Calculated properties

1. Be2C (Fm-3m), +1.6% biaxial strain in the (110) plane: PBEsol volume 6.9 Å³/atom [measured: unstrained Be2C (Fm-3m): volume = 6.77 Å³/atom (diffraction)]
2. LuHf$_{2}$Zr (Pmm2): SevenNet-0 (machine-learned potential) volume 24.0 Å³/atom
3. ordered MoS$_{0.25}$Se$_{1.75}$ (Cm), at a pressure of 2 GPa: vdW-DF volume 21.6 Å³/atom
4. ordered Sc$_{0.125}$Al$_{0.875}$N (Cm): MACE-MPA-0 (machine-learned potential) volume 11.1 Å³/atom
5. Ru4GeSi3 (R3), +0.5% biaxial strain in the (0001) plane: PET-OMat-S (machine-learned potential) volume 13.7 Å³/atom
6. Ti$_{3}$NbSi$_{2}$Ge$_{2}$ (Pmmm): PET-OMAD-S (machine-learned potential) volume 15.2 Å³/atom
7. indium monotelluride (C2/m), -1.5% isotropic strain within the (001) plane: PBE+D3(BJ) volume 30.5 Å³/atom [measured: unstrained InTe (Fm-3m): volume = 29.22 Å³/atom (diffraction)]
8. ordered GaSb$_{0.25}$As$_{0.75}$ (P$\bar{4}$3m): PBEsol volume 24.2 Å³/atom
9. ordered Mg$_{0.5}$Zn$_{0.5}$Se (P3m1), +1% [1$\bar{1}$00] uniaxial strain: PBEsol+U volume 24.4 Å³/atom
10. CdPb$_{2}$Te$_{3}$ (C2): rev-vdW-DF2 volume 35.4 Å³/atom
11. seifertite (SiO2) (Pbcn), at 8 GPa: BKS (force field) volume 7.4 Å³/atom [measured: SiO2 (P3221) at ambient pressure: volume = 12.56 Å³/atom (diffraction)]
12. Ba$_{3}$ZrSn$_{2}$O$_{9}$ (P4/mmm), +0.5% [001] uniaxial strain: PET-OMat-S+D3(BJ) (machine-learned potential) volume 14.6 Å³/atom
13. PdNi$_{3}$Ag$_{2}$Sn$_{2}$ (Pm), -0.75% isotropic strain within the (010) plane: revPBE volume 16.0 Å³/atom
14. ZnCo2Ge (Fm-3m), at 8 GPa: CHGNet 0.3.0 (machine-learned potential) volume 11.4 Å³/atom
15. Ba$_{2}$ScGaO$_{4}$F$_{2}$ (I4/mmm): LDA volume 13.1 Å³/atom
16. Mg$_{2}$HgS$_{2}$Se (Cm): MACE-MPA-0 (machine-learned potential) volume 25.8 Å³/atom
17. CuPt-ordered In$_{0.5}$Ga$_{0.5}$Sb: TPSS volume 32.7 Å³/atom
18. Ge2Sb2Se2Te3 (Cm), -2.4% biaxial strain in the (001) plane: MACE-MPA-0 (machine-learned potential) volume 29.5 Å³/atom
19. ZrTa$_{2}$ (I4/mmm), -1.5% [001] uniaxial strain: PBE volume 19.7 Å³/atom
20. Ti$_{2}$PdZn (P4/mmm), -1% isotropic strain within the (001) plane: r2SCAN volume 15.4 Å³/atom
21. ordered Cd$_{0.8}$Hg$_{0.2}$Se (P6$_{3}$mc): LDA volume 27.7 Å³/atom
22. lithium hexafluoromanganate(IV) (P$\bar{3}$1c), FM ordering: PBE volume 10.8 Å³/atom [measured: Li2MnF6 (P-3m1): volume = 10.44 Å³/atom (diffraction)]
23. tetragonal perovskite BTO: r2SCAN volume 12.9 Å³/atom [measured: volume = 12.86 Å³/atom (diffraction)]
24. Re$_{4}$S$_{5}$SeTe$_{2}$ (P3m1): rev-vdW-DF2 volume 19.6 Å³/atom